{"compound": "bismuth titanate", "space_group": "No. 12", "system": "-0.8% biaxial strain in the (001) plane", "method": "PET-OMat-S (machine-learned potential)", "ΔE vs. the undeformed cell [meV atom⁻¹]": 0.901, "⟨σ∥⟩ (tension positive) [GPa]": -1.390}
{"compound": "ordered Sn1.5GeSi0.5N4", "space_group": "No. 6", "method": "RPBE", "electron effective mass m* [m_e]": 0.20}
{"compound": "Zr3Ta2Nb2N7", "space_group": "No. 160", "method": "PET-OMAD-S (machine-learned potential)", "frequency of the lowest Γ-point optical mode (negative values denote imaginary frequencies) [cm-1]": 68.84}
{"compound": "MnCoPt3Ni3", "space_group": "No. 115", "system": "-2.25% biaxial strain in the (001) plane", "method": "LDA", "cell volume per atom [Å^3/atom]": 11.8}
{"compound": "VNb2TaO8", "space_group": "Cmm2", "method": "LDA", "density of states N(E) averaged over approximately EF ± 0.4 eV [states/eV per atom]": 0.554, "near-EF spin polarization [%]": 25.04, "largest on-site spin moment [Bohr magnetons]": 1.683}
{"compound": "TaNbN", "space_group": "No. 129", "method": "r2SCAN+rVV10", "density of states N(E) averaged over approximately EF ± 0.2 eV [states/eV per atom]": 0.546}
{"compound": "GaAl4As5", "space_group": "I-4", "method": "HSE06@PBE", "calculated minimum vertical band gap [eV]": 2.186}
{"compound": "KBiHf2O6", "space_group": "No. 25", "system": "at 5 GPa", "method": "GGA-PBEsol", "longest K bond length in the first coordination shell [Å]": 3.510, "relative volume change [%]": -3.100}
{"compound": "chalcopyrite copper gallium disulfide", "space_group": "No. 122", "method": "GGA-PBE", "ρ_calc [g/cc]": 4.271, "mean NN distance [Å]": 2.316, "lattice parameter along the a axis [Å]": 5.373, "cell length c [Å]": 10.63, "average S-site bond length (4 nearest neighbors) [Å]": 2.319, "measured": "density = 4.35 g/cm³ (gallite, calculated from X-ray cell), a = 5.36, c = 10.49 Å (tetragonal)"}
{"compound": "ordered CuIn0.5Al0.5Te2", "space_group": "No. 82", "system": "-2.4% uniaxial strain along [110]", "method": "LDA", "electron effective mass m* [m_e]": 0.05}
{"compound": "Li2AgF3", "space_group": "No. 12", "method": "BLYP", "remark": "doubtful: it relaxed to a cell whose proportions differ from the given one's by over 8%", "cell volume per atom [Å^3/atom]": 11.9}
{"compound": "ferrous oxide", "space_group": "No. 225", "method": "LAK", "density of states N(E) averaged over approximately EF ± 0.2 eV [states/eV per atom]": 0.570, "average vF [10⁵ m/s]": 3.540, "near-EF spin polarization [%]": -99.97, "largest on-site spin moment [Bohr magnetons]": 3.696, "measured": "ordered moment = 4.03 μB (for Fe, for the composition Fe₀.₉₉O, at 8 K, by neutron diffraction, on a powder)"}
{"compound": "WSnS4", "space_group": "No. 74", "method": "MACE-MPA-0 (machine-learned potential)", "cell volume per atom [Å^3/atom]": 22.2}
{"compound": "Zr4Hf3N7", "space_group": "C2/m", "method": "r2SCAN+rVV10", "density of states N(E) averaged over approximately EF ± 0.4 eV [states/eV per atom]": 0.285}
{"compound": "rocksalt barium sulphide", "space_group": "No. 225", "system": "+2% uniaxial strain along [110]", "method": "PET-OMAD-S (machine-learned potential)", "cell volume per atom [Å^3/atom]": 32.2, "measured": "unstrained BaS (Fm-3m): volume = 32.58 Å³/atom (diffraction)"}
{"compound": "MnCo2TiO6", "space_group": "No. 146", "method": "PET-OMat-S (machine-learned potential)", "frequency of the lowest Γ-point optical mode (negative values denote imaginary frequencies) [cm-1]": 145.7}
{"compound": "ZrTiV2N4", "space_group": "P2/m", "system": "+2.4% biaxial strain in the (001) plane", "method": "r²SCAN", "remark": "doubtful", "cell volume per atom [Å^3/atom]": 10.0}
{"compound": "GeWO5", "space_group": "Amm2", "method": "GGA-PBEsol", "cell volume per atom [Å^3/atom]": 12.4}
{"compound": "Li12Mn4SO11", "space_group": "No. 38", "system": "+3% biaxial strain in the (010) plane", "method": "GGA-PBEsol", "remark": "not the ground state; doubtful: the k-mesh, or the interpolation on it, may be too coarse", "magnetic moment per atom [μ_B/atom]": 0.56}
{"compound": "ordered Ge1.5Sn1.5N4", "space_group": "No. 146", "method": "GGA-PBEsol", "ΔHf [eV/atom]": 0.11}
{"compound": "ordered Bi2S1.5Te1.5", "system": "2D sheet", "method": "r²SCAN", "ionisation energy [eV]": 5.65}
{"compound": "Fe2Co2Ni", "space_group": "No. 107", "method": "MACE-MPA-0 (machine-learned potential)", "ΔHf [eV/atom]": 0.05}
{"compound": "FeCoPt3Ni3", "space_group": "No. 115", "method": "r²SCAN", "density of states N(E) averaged over approximately EF ± 0.2 eV [states/eV per atom]": 0.705, "near-EF spin polarization [%]": -62.31, "largest on-site spin moment [Bohr magnetons]": 3.299}
{"compound": "ordered Cd0.2Zn0.8S", "space_group": "No. 156", "system": "+2% biaxial strain in the (0001) plane", "method": "mBJ", "mh* (harmonic average over directions) [m_e]": 0.938}
{"compound": "stannite-type CZTSe", "system": "-2.4% biaxial strain in the (110) plane", "method": "GGA-PBEsol", "calculated energy gap [eV]": 0.00, "measured": "unstrained Cu2ZnSnSe4 (I-4): band gap = 1.0 eV (direct)"}
{"compound": "Sn3Se5S", "system": "sheet", "method": "GGA-PBE", "remark": "doubtful", "ionisation energy [eV]": 6.09}
{"compound": "NbCo2", "space_group": "No. 227", "system": "+0.5% biaxial strain in the (111) plane", "method": "GGA-PBEsol", "density of states N(E) averaged over approximately EF ± 0.2 eV [states/eV per atom]": 1.568, "ΔE vs. the undeformed cell [meV atom⁻¹]": 0.868, "⟨σ∥⟩ (tension positive) [GPa]": 2.472}
{"compound": "4H-silicon carbide", "system": "+3% uniaxial strain along [0001]", "method": "GW (G0W0@PBE)", "calculated energy gap [eV]": 2.83, "measured": "unstrained SiC (4H, P63mc): band gap = 3.3 eV (approximate)"}
{"compound": "SbGaSe2Te", "space_group": "No. 160", "method": "PET-OMat-S (machine-learned potential)", "remark": "doubtful: it includes the strain energy of another functional's geometry", "ΔHf [eV/atom]": -0.23}
{"compound": "Li5FeSi2O8", "space_group": "No. 5", "method": "PBE+U", "cell volume per atom [Å^3/atom]": 10.8}
{"compound": "fluorite-type CoSi2", "space_group": "Fm-3m", "system": "-3% biaxial strain in the (001) plane", "method": "GFN1-xTB (tight binding)", "frequency of the lowest Γ-point optical mode (negative values denote imaginary frequencies) [cm-1]": 271.1}
{"compound": "ordered Mg0.5Cd0.5Se0.25Te0.75", "space_group": "No. 42", "method": "GGA-PBE", "cell volume per atom [Å^3/atom]": 33.8}